Calculated properties

formula, symmetry, case, method, volume per atom [A^3/atom], lab value
zinc monoxide (ZnO), -, (10-10) in-plane biaxial strain of -2%, Tersoff (force field), 11.6, "unstrained ZnO (P63mc): volume = 11.90 Å³/atom (293 K, diffraction)"
Ba2CaAl2As4, C2/m, -, PBEsol, 26.1, -
ZrSnPtSe6, Cm, -, vdW-DF-C09, 24.0, -
CoCu2In2, P3m1, -, PET-OMat-S (machine-learned potential), 16.6, -
Ti5Si, Cmmm, -, r²SCAN+SOC, 16.1, -
HfTiGe, Ima2, -, r2SCAN, 17.7, -
VNi2, Cmcm, -, r²SCAN+rVV10, 11.1, VNi2 (Immm): volume = 11.57 Å³/atom (diffraction)
CdZn4S3Te2, R3m, (11-20) in-plane biaxial strain of +0.75%, r2SCAN, 24.4, -
CsAcSeS, P2/m, -, r2SCAN, 37.2, -
CaScAu2Ga2, P-3m1, at 4 gigapascals, PET-OMAD-S (machine-learned potential), 18.7, -
TiRuGa, P-62m, -, HSE06, 14.5, -
In2MnZnF6, Fm-3m, (110) in-plane biaxial strain of +1%, r²SCAN+rVV10, 14.4, -